First-principles data

[PBEsol] cubic double perovskite cesium silver indium bromide: volume per atom = 32.6 Å3/atom
[RPBE] tetragonal Cu₂KBN₂ [I4/mmm, no. 139]: volume per atom = 13.0 Å3/atom
[LDA] hexagonal GeZrN₂ [P6̄m2, no. 187]: volume per atom = 12.2 Å3/atom
[GFN1-xTB (tight binding)] alpha-Sn [Fd-3m]: volume per atom = 34.4 Å3/atom; vs expt.: volume 34.19 Å³/atom (diffraction)
[PBE] rhombohedral Al₂AsSb [R3m, no. 160]: volume per atom = 26.8 Å3/atom
[PBE] orthorhombic Ni₃CoB₂ [Fmm2, no. 42], -0.75% biaxial strain in the (001) plane: volume per atom = 8.7 Å3/atom
[PBE+D3(BJ)] rhombohedral MnPbI₄ [R3̄m, no. 166]: volume per atom = 36.5 Å3/atom
[RPBE] orthorhombic BiKF₄ [Cmmm, no. 65]: volume per atom = 21.3 Å3/atom